| crystal | space group | case | functional | remark | result | measured |
|---|---|---|---|---|---|---|
| NbWS<sub>2</sub>Se<sub>2</sub> | #187 | - | optB88-vdW | - | DOS near E<sub>F</sub> (about ±0.2 eV) 0.478 states/eV per atom | - |
| YAl2N3 | P-3m1 | - | DFT-HSE06 | - | calculated E<sub>g</sub>^dir 2.560 eV | - |
| VMoO5 | I4mm | - | optB88-vdW | - | formation energy from the elements -2.23 eV/atom | - |
| ReMoS<sub>4</sub> | #8 | ε_[010] = -1.2%, uniaxial | PBE+D3(BJ) | - | longest S–neighbour distance in the first coordination sphere 2.449 Å; strain averaged over the two transverse directions 0.342 % | - |
| delafossite copper aluminum dioxide | #166 | biaxially strained by +2.4% in the (0001) plane | PET-OMAD-S (machine-learned potential) | - | volume 10.3 Å3/atom | unstrained CuAlO2 (R-3m): volume 10.04 Å³/atom (diffraction) |
| molybdenum(IV) telluride (MoTe<sub>2</sub>) | - | atomically thin sheet, uniaxial strain ε<sub>yy</sub> = -0.8%, y in-plane and ⊥ shortest lattice vector | Stillinger-Weber (force field) | without LO-TO splitting | ω<sub>max</sub>(Γ) 331 cm⁻¹ | - |
| strontium boride (SrB<sub>6</sub>) | #221 | - | DFT-PBE | - | calculated bandgap energy 0.00 eV | band gap 1.15 eV (cubic hexaboride, single crystal, ARPES) |
| Ga<sub>2</sub>Pd<sub>2</sub>Sm | #139 | -2.4% axial strain along [100] at fixed cross-section | DFT-PBE | - | average nearest-neighbor distance 2.667 Å; minimum first-shell coordination distance d<sub>min</sub> of Pd 2.523 Å; longest Pd–neighbour distance in the first coordination sphere 2.536 Å | - |
| SnNbS<sub>2</sub>Se<sub>2</sub> | #8 | +1.8% shear deformation between [010] and [100] | r²SCAN+D3(BJ) | - | calculated bandgap energy 0.00 eV | - |
| cubic LaAlO3 | Pm-3m | +1.5% uniaxial strain along [110] | DFT-PBE | doubtful | directional harmonic mean hole mass ⟨1/m<sub>h</sub>*⟩⁻¹ 0.922 m_e | - |
| Ag<sub>3</sub>Au<sub>3</sub>Sb<sub>2</sub> | #187 | - | PBE+D3 | - | DOS near E<sub>F</sub> (about ±0.2 eV) 0.277 states/eV per atom | - |
| GePb<sub>7</sub>C<sub>7</sub>Sn | #156 | - | DFT-r2SCAN | doubtful: it includes the strain energy of another functional's geometry | formation energy from the elements 1.24 eV/atom | - |
| Al<sub>6</sub>ZnSiN<sub>8</sub> | #6 | biaxially strained by +0.75% in the (010) plane | DFT-PBE | - | static k value 9.3 | - |
| Ti2Se3S | - | sheet, +3% biaxial strain in its plane | DFT-PBE | - | strain energy 18.10 meV per atom; avg. in-plane σ<sub>2D</sub> (tension > 0) 2.667 N/m | - |
| Hg5Se2Te3 | C2 | -1.5% biaxial strain in the (001) plane | DFT (LDA) | - | strain energy 2.042 meV per atom; mean in-plane stress (negative in compression) -0.740 GPa | - |
| CuAu-ordered Ga<sub>2</sub>SbAs | #115 | - | DFT (LDA) | - | bulk modulus B 65 GPa | - |
| Ba2STe | R-3m | +1.5% biaxial strain in the (0001) plane, other dimensions held | HSE06@PBE | - | calculated E<sub>g</sub>^dir 2.772 eV | - |
| CuIrMn2 | C2/m | - | DFT-PBEsol | - | net magnetization 0.00 μ_B/atom | - |
| InGa2AlO6 | Cm | - | DFT-PBE | - | calculated E<sub>g</sub>^dir 2.099 eV | - |
| ZnMg<sub>4</sub>O<sub>5</sub> | #87 | - | rigid-ion Morse (force field) | - | bulk modulus B 172 GPa | - |
| CuAlAsCl | R3m | -2.4% biaxial strain in the (0001) plane | vdW-DF-cx | - | electron effective mass m* 0.21 m_e | - |
| AgLiTaNbO6 | R3 | -2% uniaxial strain along [0001] | DFT-PBE | - | calculated bandgap energy 2.28 eV | - |
| SiGe | I-4m2 | -0.8% biaxial strain in the (001) plane | DFT-PBEsol | - | directional harmonic mean hole mass ⟨1/m<sub>h</sub>*⟩⁻¹ 0.146 m_e; strain energy 1.375 meV per atom; mean in-plane stress (negative in compression) -1.242 GPa | - |
| AlGaAg<sub>2</sub>S<sub>4</sub> | #82 | - | DFT-PBEsol | - | static k value 9.2 | - |